With GW (G₀W₀@r2SCAN), we obtain for La₂B₈O₁₅ (P2/c) a calculated bandgap of 8.22 eV.
With HSE06, we obtain for BiNaKCl₆ (P312) a calculated bandgap of 0.87 eV.
Calculations on TiSrO₃ (R3̄c) with GW (G₀W₀@r2SCAN) yield a calculated bandgap of 3.52 eV. In experiments on TiSrO3 (Pm-3m), the band gap is 3.2 eV (bulk).
Calculations on K3Cu2VCl9 (P-3m1) with HSE06 yield a calculated bandgap of 0.41 eV.
Calculations on bowieite (Rh₂S₃) (on the r2SCAN structure) with G₀W₀@r2SCAN yield a calculated bandgap of 0.76 eV. In the lab, it shows a band gap of 0.8 eV (300 K, thermal activation).
With HSE06, we obtain for Pu₂CrCs₂S₆ (C2/m) a calculated bandgap of 1.18 eV.
Calculations on Ca5(O2)(PO4)3 (P63/m) with HSE06 yield a calculated bandgap of 2.33 eV.
With GW (G₀W₀@r2SCAN), we obtain for BiIrZr (F4̄3m) a calculated bandgap of 0.67 eV.
Calculations on RbMnS2 (C2/c) with HSE06 yield a calculated bandgap of 0.86 eV.
With GW (G₀W₀@r2SCAN), we obtain for half-Heusler NiTbSb (F4̄3m) (remark: 4f levels left out) a calculated bandgap of 0.59 eV.
Calculations on YVO3 (P21/c) with r2SCAN+U yield a calculated bandgap of 1.34 eV. In experiments on YVO3 (perovskite, Pnma), the band gap is 1.7 eV (single crystal, RIXS at O K edge).
Calculations on HgBaLiF₆ (P312) with HSE06 yield a calculated bandgap of 0.69 eV.